Q: What does HSE06 give for monoclinic SbAsO4 (space group P21/m)?
A: The computed direct gap E_g^dir is 4.91 eV.

Q: What does HSE06 give for monoclinic copper scandium oxide (space group P2/c)?
A: The computed direct gap E_g^dir is 2.97 eV, the density is 4.75 g/cm3 and the formation energy ΔE_cp relative to the most competing phases is 64 meV atom⁻¹.
As measured, CuScO2 (3-layer polytype, R-3m) has an optical gap of 3.88 eV (powder, UV-vis absorption spectra).

Q: What does r²SCAN+rVV10 give for Zr2Se3S3 (space group Pm)?
A: The computed direct gap E_g^dir is 0.94 eV.

Q: What does HSE06 give for orthorhombic RbAg2I3 (space group Pmn21)?
A: The computed direct gap E_g^dir is 2.86 eV.

Q: What does r²SCANh give for rhombohedral bismuth indate (space group R3c)?
A: The computed direct gap E_g^dir is 4.47 eV, the computed band gap with SOC is 3.87 eV, the density is 8.55 g/cm3 and the formation energy ΔE_cp relative to the most competing phases is 36 meV atom⁻¹.

Task: estimate the HSE06 result for orthorhombic LuScAl2O6 (space group Ibca).
Answer: computed direct gap E_g^dir 6.16 eV

Task: estimate the r²SCAN+U result for tetragonal molybdenum dioxide (space group I4/m).
Answer: computed direct gap E_g^dir 1.19 eV

Task: estimate the HSE06 result for rhombohedral YInN2 (space group R-3m).
Answer: computed direct gap E_g^dir 3.00 eV and computed band gap with SOC 2.74 eV

Task: estimate the HSE06 result for perovskite PrRhO3 (remark: 4f levels left out).
Answer: computed direct gap E_g^dir 2.21 eV

Task: estimate the HSE06 result for BaGeO3 (space group P63cm).
Answer: computed direct gap E_g^dir 5.62 eV

Task: estimate the HSE06 result for NbV3Co4Si4 (space group P-43m).
Answer: computed direct gap E_g^dir 1.77 eV

Q: What does HSE06 give for BeSiO3 (space group Aem2)?
A: The computed direct gap E_g^dir is 7.77 eV.

Task: estimate the HSE06 result for CdGa2GeAs4 (space group P2221).
Answer: computed direct gap E_g^dir 0.49 eV

Task: estimate the HSE06 result for cubic NdRhTe (space group F-43m) (remark: 4f levels left out).
Answer: computed direct gap E_g^dir 1.37 eV

Q: What does HSE06 give for Al2VSe2S2 (space group P-3m1)?
A: The computed direct gap E_g^dir is 1.70 eV and the computed band gap with SOC is 1.53 eV.

Q: What does HSE06 give for triclinic TlHg3Cd3SnAs3Se12 (space group P1)?
A: The computed direct gap E_g^dir is 2.37 eV.

Task: estimate the HSE06 result for monoclinic titanium triselenide (space group P21/m).
Answer: computed direct gap E_g^dir 0.71 eV

Task: estimate the HSE06 result for triclinic Sr2Te7O16 (space group P1).
Answer: computed direct gap E_g^dir 3.83 eV and computed band gap with SOC 3.61 eV

Task: estimate the PBE0 result for triclinic Mg2Ti3O8 (space group P-1).
Answer: computed direct gap E_g^dir 5.92 eV, density 3.91 g/cm3 and formation energy ΔE_cp relative to the most competing phases 29 meV atom⁻¹

Task: estimate the HSE06 result for orthorhombic ordered Ga0.2Al0.8P (space group Imm2).
Answer: computed direct gap E_g^dir 2.30 eV and computed band gap with SOC 2.24 eV

Q: What does HSE06 give for orthorhombic BeB2O4 (space group Pmn21)?
A: The computed direct gap E_g^dir is 9.73 eV.

Q: What does HSE06+D3 give for tetragonal ZnAl2SnAs4 (space group I-4)?
A: The computed direct gap E_g^dir is 1.70 eV, the computed band gap with SOC is 1.53 eV, the density is 4.82 g/cm3 and the formation energy ΔE_cp relative to the most competing phases is 3 meV atom⁻¹.

Task: estimate the HSE06 result for PdAu2Si2Se6 (space group Pbam).
Answer: computed direct gap E_g^dir 2.38 eV

Task: estimate the r²SCAN+rVV10 result for Cs2Te2S (space group Pnma).
Answer: computed direct gap E_g^dir 1.22 eV

Task: estimate the r²SCAN+rVV10 result for orthorhombic PbBiO2Cl (space group Pnma).
Answer: computed direct gap E_g^dir 2.46 eV
In the lab, PbBiO2Cl (alloy, I4/mmm) shows a band gap of 2.55 eV (optical absorption edge).

Q: What does r²SCAN+U give for tetragonal PtVO4 (space group I41md)?
A: The computed direct gap E_g^dir is 1.10 eV.

Task: estimate the HSE06 result for tetragonal Sr2Cu7O9 (space group P42/mmc).
Answer: computed direct gap E_g^dir 2.13 eV, density 6.15 g/cm3 and formation energy ΔE_cp relative to the most competing phases 76 meV atom⁻¹

Task: estimate the HSE06 result for trigonal aluminium telluride (space group P31).
Answer: computed direct gap E_g^dir 2.25 eV, computed band gap with SOC 1.96 eV, density 4.49 g/cm3 and formation energy ΔE_cp relative to the most competing phases 20 meV atom⁻¹
Experimentally, Al2Te3 (defect wurtzite) has a density of 4.5 g/cm³. Experimentally, Al2Te3 (hexagonal, P63mc) has a band gap of 2.2 eV. Experimentally, Al2Te3 (phase not stated) has a band gap of 2.4 eV.

Task: estimate the HSE06 result for tetragonal Al4CON2 (space group I-42m).
Answer: computed direct gap E_g^dir 3.60 eV

Q: What does HSE06 give for orthorhombic LaSiP2F (space group Pca21)?
A: The computed direct gap E_g^dir is 1.30 eV.

Q: What does r²SCANh give for rhombohedral cadmium titanium oxide (space group R3c)?
A: The computed direct gap E_g^dir is 3.95 eV, the computed band gap with SOC is 3.94 eV, the density is 6.17 g/cm3 and the formation energy ΔE_cp relative to the most competing phases is 30 meV atom⁻¹.
As measured, CdTiO3 (orthorhombic, Pnma) has a density of 6.5 g/cm³ (298 K). As measured, CdTiO3 (Pnma) has a band gap of 2.8 eV (powder, diffuse reflectance).

Q: What does HSE06 give for Ge13Te10S3 (space group R3)?
A: The computed direct gap E_g^dir is 0.99 eV.